DFT results

- Rh2Sb [No. 62]: PBE shear modulus 50.6 GPa, Young's modulus 138 GPa
- Cs2PbF6 [No. 164]: r2SCAN+rVV10 shear modulus 14 GPa, Young's modulus 36 GPa
- PbPdF6 [No. 148]: r2SCAN+rVV10 shear modulus 10 GPa, Young's modulus 27 GPa
- chrome carbide (Cr3C2) [No. 62]: r2SCAN shear modulus 166 GPa, Young's modulus 401 GPa; vs measured: shear modulus 182 GPa (polycrystal, ultrasonic interferometry), Young's modulus 373 GPa (orthorhombic, ceramic)